DFT results

MoO7Te2 (space group P2_1/c), T/K = 300 | DFT (r2SCAN) | lattice thermal conductivity along the a axis 1.6 W/m-K | LTC along the b-axis 1.3 W/m-K | κ_L,c 1.7 W/m-K
Br3FeTl (space group Pnma), T/K = 300 | r2SCAN+U+rVV10 | phononic part of the thermal conductivity 0.56 W/m-K | lattice thermal conductivity κ_l in the absence of isotopic disorder 0.56 W/m-K | phonon thermal conductivity for a grain size of 100 nm 0.48 W/m-K | phonon thermal diffusivity 0.38 mm²/s | ρc_v 1.47 MJ/(m³ K) | heat-capacity-weighted relative anharmonic linewidth (% of phonon frequency) 5.2
Bi2HoIO4 (space group P4/mmm), T/K = 600 | DFT (r2SCAN) | phononic part of the thermal conductivity 2.6 W/m-K | lattice thermal conductivity κ_l in the absence of isotopic disorder 2.6 W/m-K | phonon thermal conductivity for a grain size of 100 nm 2.2 W/m-K | phonon thermal diffusivity 1.2 mm²/s | ρc_v 2.17 MJ/(m³ K) | heat-capacity-weighted relative anharmonic linewidth (% of phonon frequency) 7.4
BeNa2Se2 (space group Ibam), T/K = 300 | DFT (r2SCAN) | lattice thermal conductivity along the a axis 1.8 W/m-K | LTC along the b-axis 1.4 W/m-K | κ_L,c 2.5 W/m-K
CrPSe2S2 (space group C2/m), at 300 K | r2SCAN+rVV10 | lattice thermal conductivity along the a axis 12 W/m-K | LTC along the b-axis 8.6 W/m-K | κ_L,c 1.7 W/m-K
TbScO3 (space group Pnma), at 300 K | DFT (r2SCAN) | lattice thermal conductivity along the a axis 3.8 W/m-K | LTC along the b-axis 3.5 W/m-K | κ_L,c 3.8 W/m-K; vs measured: thermal conductivity 2.9 W/(m K) (350 K, 3-omega)
CsYbS2 (space group P63/mmc), at 600 K | r2SCAN+rVV10 | lattice thermal conductivity along the a axis 2.6 W/m-K | LTC along the b-axis 2.6 W/m-K | κ_L,c 1.4 W/m-K
Ru7Ta (space group P-6m2), T/K = 600 | DFT (r2SCAN) (remark: metallic, and in good metals electrons carry most of the heat; by r2SCAN, their part is 31 W/(m K) at 300 K; the lattice part leaves out scattering by electrons, so may be too high) | phononic part of the thermal conductivity 6.1 W/m-K | lattice thermal conductivity κ_l in the absence of isotopic disorder 6.5 W/m-K | phonon thermal conductivity for a grain size of 100 nm 5.0 W/m-K | phonon thermal diffusivity 2.1 mm²/s | ρc_v 2.91 MJ/(m³ K) | heat-capacity-weighted relative anharmonic linewidth (% of phonon frequency) 0.81
Bi2InO6Y (space group P2_1/c), T/K = 600 | DFT (r2SCAN) | phononic part of the thermal conductivity 1.9 W/m-K | lattice thermal conductivity κ_l in the absence of isotopic disorder 1.9 W/m-K | phonon thermal conductivity for a grain size of 100 nm 1.7 W/m-K | phonon thermal diffusivity 0.70 mm²/s | ρc_v 2.76 MJ/(m³ K) | heat-capacity-weighted relative anharmonic linewidth (% of phonon frequency) 6.7
RbSbO2 (space group C2/c), at 300 K | DFT (r2SCAN) | phononic part of the thermal conductivity 1.7 W/m-K | lattice thermal conductivity κ_l in the absence of isotopic disorder 1.7 W/m-K | phonon thermal conductivity for a grain size of 100 nm 1.4 W/m-K | phonon thermal diffusivity 1.0 mm²/s | ρc_v 1.67 MJ/(m³ K) | heat-capacity-weighted relative anharmonic linewidth (% of phonon frequency) 4.2
BeSe2Zn (space group P3m1), T/K = 600 | DFT (r2SCAN) | phononic part of the thermal conductivity 9.8 W/m-K | lattice thermal conductivity κ_l in the absence of isotopic disorder 10 W/m-K | phonon thermal conductivity for a grain size of 100 nm 5.8 W/m-K | phonon thermal diffusivity 4.9 mm²/s | ρc_v 2.01 MJ/(m³ K) | heat-capacity-weighted relative anharmonic linewidth (% of phonon frequency) 2.0
Ho2S4Zn (space group Pnma), T/K = 300 | DFT (r2SCAN) | phononic part of the thermal conductivity 4.1 W/m-K | lattice thermal conductivity κ_l in the absence of isotopic disorder 4.1 W/m-K | phonon thermal conductivity for a grain size of 100 nm 2.0 W/m-K | phonon thermal diffusivity 2.5 mm²/s | ρc_v 1.62 MJ/(m³ K) | heat-capacity-weighted relative anharmonic linewidth (% of phonon frequency) 2.1
beta-AlCaF5, T/K = 300 | DFT (r2SCAN) | lattice thermal conductivity along the a axis 2.2 W/m-K | LTC along the b-axis 2.4 W/m-K | κ_L,c 3.6 W/m-K
CoMg2O8V2 (space group Cmce), T/K = 600 | r2SCAN+U | phononic part of the thermal conductivity 4.1 W/m-K | lattice thermal conductivity κ_l in the absence of isotopic disorder 4.1 W/m-K | phonon thermal conductivity for a grain size of 100 nm 3.2 W/m-K | phonon thermal diffusivity 1.2 mm²/s | ρc_v 3.41 MJ/(m³ K) | heat-capacity-weighted relative anharmonic linewidth (% of phonon frequency) 3.7
CrMnO6Sn (space group P4_2nm), T/K = 600 | r2SCAN+U | phononic part of the thermal conductivity 7.9 W/m-K | lattice thermal conductivity κ_l in the absence of isotopic disorder 8.0 W/m-K | phonon thermal conductivity for a grain size of 100 nm 5.9 W/m-K | phonon thermal diffusivity 2.2 mm²/s | ρc_v 3.68 MJ/(m³ K) | heat-capacity-weighted relative anharmonic linewidth (% of phonon frequency) 2.5
PtSe2 (space group R-3m), T/K = 300 | r2SCAN+rVV10 | phononic part of the thermal conductivity 41 W/m-K | lattice thermal conductivity κ_l in the absence of isotopic disorder 43 W/m-K | phonon thermal conductivity for a grain size of 100 nm 18 W/m-K | phonon thermal diffusivity 23 mm²/s | ρc_v 1.78 MJ/(m³ K) | heat-capacity-weighted relative anharmonic linewidth (% of phonon frequency) 0.27; vs measured: PtSe2 (P-3m1): thermal conductivity 4.6 W/(m K) (give or take 0.7, along c, at room temperature, by frequency-domain thermoreflectance, on a bulk crystal)
Ba4GaO8Ta (space group Cmmm), T/K = 600 | DFT (r2SCAN) | lattice thermal conductivity along the a axis 2.6 W/m-K | LTC along the b-axis 2.0 W/m-K | κ_L,c 2.5 W/m-K
AsI3 (space group R-3), T/K = 300 | r2SCAN+rVV10 | phononic part of the thermal conductivity 0.59 W/m-K | lattice thermal conductivity κ_l in the absence of isotopic disorder 0.59 W/m-K | phonon thermal conductivity for a grain size of 100 nm 0.52 W/m-K | phonon thermal diffusivity 0.55 mm²/s | ρc_v 1.08 MJ/(m³ K) | heat-capacity-weighted relative anharmonic linewidth (% of phonon frequency) 3.6
EuI4La (space group C2/c), T/K = 600 | r2SCAN+rVV10 | lattice thermal conductivity along the a axis 0.50 W/m-K | LTC along the b-axis 0.32 W/m-K | κ_L,c 0.45 W/m-K
F6MgSn (space group R-3), T/K = 300 | DFT (r2SCAN) | lattice thermal conductivity along the a axis 5.3 W/m-K | LTC along the b-axis 5.3 W/m-K | κ_L,c 7.8 W/m-K
Ba(BrO3)2 (space group C2/c), at 300 K | DFT (r2SCAN) | phononic part of the thermal conductivity 1.2 W/m-K | lattice thermal conductivity κ_l in the absence of isotopic disorder 1.2 W/m-K | phonon thermal conductivity for a grain size of 100 nm 1.0 W/m-K | phonon thermal diffusivity 0.65 mm²/s | ρc_v 1.78 MJ/(m³ K) | heat-capacity-weighted relative anharmonic linewidth (% of phonon frequency) 3.8
ε-H2O2Zn, T/K = 300 | DFT (r2SCAN) | phononic part of the thermal conductivity 5.9 W/m-K | lattice thermal conductivity κ_l in the absence of isotopic disorder 6.1 W/m-K | phonon thermal conductivity for a grain size of 100 nm 3.5 W/m-K | phonon thermal diffusivity 2.7 mm²/s | ρc_v 2.18 MJ/(m³ K) | heat-capacity-weighted relative anharmonic linewidth (% of phonon frequency) 2.6
Ga4Se3Te (space group P6_3mc), T/K = 600 | r2SCAN+rVV10 | phononic part of the thermal conductivity 5.5 W/m-K | lattice thermal conductivity κ_l in the absence of isotopic disorder 5.6 W/m-K | phonon thermal conductivity for a grain size of 100 nm 3.6 W/m-K | phonon thermal diffusivity 3.5 mm²/s | ρc_v 1.57 MJ/(m³ K) | heat-capacity-weighted relative anharmonic linewidth (% of phonon frequency) 1.9
GeP4SnZn2 (space group I-4), T/K = 300 | DFT (r2SCAN) | lattice thermal conductivity along the a axis 33 W/m-K | LTC along the b-axis 33 W/m-K | κ_L,c 32 W/m-K
AgBaLaSeTe2 (space group Cmcm), T/K = 300 | r2SCAN+rVV10 | phononic part of the thermal conductivity 1.7 W/m-K | lattice thermal conductivity κ_l in the absence of isotopic disorder 1.7 W/m-K | phonon thermal conductivity for a grain size of 100 nm 1.2 W/m-K | phonon thermal diffusivity 1.4 mm²/s | ρc_v 1.27 MJ/(m³ K) | heat-capacity-weighted relative anharmonic linewidth (% of phonon frequency) 2.3
Ba3LaS6Y (space group R-3c), T/K = 300 | r2SCAN+rVV10 | lattice thermal conductivity along the a axis 1.4 W/m-K | LTC along the b-axis 1.4 W/m-K | κ_L,c 2.3 W/m-K
CaO4Ru (space group Pbcn), T/K = 600 | DFT (r2SCAN) | phononic part of the thermal conductivity 1.5 W/m-K | lattice thermal conductivity κ_l in the absence of isotopic disorder 1.5 W/m-K | phonon thermal conductivity for a grain size of 100 nm 1.5 W/m-K | phonon thermal diffusivity 0.53 mm²/s | ρc_v 2.91 MJ/(m³ K) | heat-capacity-weighted relative anharmonic linewidth (% of phonon frequency) 7.6
Ba2Sr2As2O (space group I4/mmm), at 300 K | r2SCAN+rVV10 | lattice thermal conductivity along the a axis 2.0 W/m-K | LTC along the b-axis 2.0 W/m-K | κ_L,c 1.4 W/m-K
F2MgMnO8P2V (space group P-1), T/K = 600 | r2SCAN+U | lattice thermal conductivity along the a axis 2.6 W/m-K | LTC along the b-axis 3.9 W/m-K | κ_L,c 3.1 W/m-K
CrO8Pt3 (space group P6_3mc), T/K = 300 | DFT (r2SCAN) | lattice thermal conductivity along the a axis 45 W/m-K | LTC along the b-axis 45 W/m-K | κ_L,c 23 W/m-K
AgGaS4Zn2 (space group I-42m), T/K = 600 | DFT (r2SCAN) | phononic part of the thermal conductivity 2.0 W/m-K | lattice thermal conductivity κ_l in the absence of isotopic disorder 2.0 W/m-K | phonon thermal conductivity for a grain size of 100 nm 1.4 W/m-K | phonon thermal diffusivity 1.0 mm²/s | ρc_v 1.97 MJ/(m³ K) | heat-capacity-weighted relative anharmonic linewidth (% of phonon frequency) 4.1
Cs3Fe2S4 (space group Pnma), T/K = 300 | r2SCAN+rVV10 | lattice thermal conductivity along the a axis 0.51 W/m-K | LTC along the b-axis 0.86 W/m-K | κ_L,c 0.37 W/m-K